MnCo₃Ga₄ in P4/mmm, #123, palladium substituting for cobalt (Pd_Co) (8-fold site), 1-in-12 replacement by PET-OMat-S (machine-learned potential) => ΔE_sub -0.25 eV
cubic Laves phase TiCo₂, gold substituting for cobalt (Au_Co), 1-in-16 replacement by LDA (remark: doubtful) => total spin magnetic moment of the cell 0.002 μ_B
ordered AgCl₀.₇₅Br₀.₂₅ in I4̄2m, #121, selenium substituting for chlorine (Se_Cl) (site 2 of 2), 1-in-12 replacement by r2SCAN (remark: doubtful) => total spin magnetic moment of the cell 0.333 μ_B, largest local spin magnetic moment μ_spin 0.099 μ_B
Ba₂NiF₆, (0001) film, ~9 Å thick, indexed on the ordered crystal's axes, outermost Ba replaced by Ca by HISS => magnetic moment 0.22 μ_B/atom
Y₃Pt₂AuZn₃, (10-10) film, approximately 13 Å thick, with La on the outermost Y sites by PBEsol => density of electronic states g(E) within roughly 0.2 eV on either side of the Fermi level 0.738 states/eV per atom
Cs2KInCl6 in Fm-3m, (110) surface, 7.7 Å film by PBEsol+D3(BJ) => electron affinity (EA) 2.81 eV
Y₂Ti₂O₅S₂ (101) in I4/mmm, #139, thickness t = 3.7 Å by HSE06 => electron affinity (EA) 3.80 eV
VRuFePt in Pmmm, #47, neutral iron-on-ruthenium antisite defect (Fe_Ru), 32-atom simulation cell by PBEsol (remark: doubtful) => density of electronic states g(E) within roughly 0.4 eV on either side of the Fermi level 0.891 states/eV per atom, spin polarization near the Fermi level -22.40 %, total spin magnetic moment of the cell 12.49 μ_B, largest local spin magnetic moment μ_spin 1.913 μ_B
Pd2Te2SeS in P3m1, sheet, 2 layers by HISS => computed band-gap energy 0.00 eV
MgCN₂ (101̄0) in R3̄m, #166, thickness t = 7.5 Å by LDA => ionization potential 4.15 eV
CdZn₂SSe₂ in I4̄m2, #119 by SCAN+rVV10 => hole effective mass mh* harmonically averaged over directions 0.290 m0
YScN₂ (010) in C2/m, #12, thickness t = 9.9 Å by HSE03 => ionization potential 3.55 eV
Ba₂TiSnO₆ in Fm3̄m, #225, selenium substituting for oxygen (Se_O), 1-in-24 replacement by HSE06 => computed largest spacing between adjacent energy levels near the Fermi level 3.452 eV, computed energy gap between occupied and unoccupied states 3.452 eV
Ta3Si2 in P4/mbm, neutral Si vacancy, 30-atom cell, Si-rich by r2SCAN => formation energy E_f 1.82 eV
CoPtNi4 in Cmmm by EAM (force field) => modulus of rigidity (Hill average) 71.98 GPa, Hill Young's modulus EH 192.5 GPa, VRH Poisson's ratio 0.337, isotropic aggregate VP 4.940 km/s, speed of sound (shear waves, polycrystal) 2.449 km/s, Debye temperature from elastic constants 365.0 K
Mg2TiAu3 in P4/mmm by r2SCAN => density of electronic states g(E) within roughly 0.2 eV on either side of the Fermi level 0.470 states/eV per atom, spin polarization near the Fermi level 14.93 %, largest local spin magnetic moment μ_spin 0.928 μ_B
Ti₈FeCoRh₂ in I4/mmm, #139 by WC => density of electronic states g(E) within roughly 0.4 eV on either side of the Fermi level 0.938 states/eV per atom
ScAgSnS3 in Cmcm, (010) surface, 20.5 Å film by r2SCAN => ionization potential 5.23 eV
WSnS2Te2 in Cm, Sb substituting for Te (9-fold site), 1 in 12 by r2SCAN+rVV10 => density of electronic states g(E) within roughly 0.4 eV on either side of the Fermi level 0.341 states/eV per atom
ordered InTe₀.₂₅Se₀.₅S₀.₂₅ in Pm, #6, lead substituting for indium (Pb_In) (site 4 of 8), 1-in-16 replacement by r2SCAN+rVV10 => ΔE_sub 1.38 eV
Mg₆In₂N (111) in Fm3̄m, #225, thickness t = 20.4 Å by vdW-DF3-opt1 (remark: doubtful: it includes the strain energy of another functional's geometry) => surface energy γ 0.69 J m⁻²
NdScO3 in Pnma, (001) surface, 11.1 Å film by PET-OMat-S (machine-learned potential) => surface energy γ 1.16 J m⁻²
Sr₂ScNbO₆ in C2/m, #12, nitrogen substituting for oxygen (N_O) (5-fold site), 1-in-24 replacement by HSEsol => computed energy gap between occupied and unoccupied states 1.923 eV, total spin magnetic moment of the cell 1 μ_B, largest local spin magnetic moment μ_spin 0.678 μ_B
Sr₂Cu₂ZnO₂Se₂ (100) in I4/mmm, #139, thickness t = 4.0 Å by HSE06 => computed lowest direct bandgap 1.071 eV; vs expt.: bulk Sr2Cu2ZnO2Se2 (I4/mmm): band gap = 2.16 eV (powder, diffuse reflectance)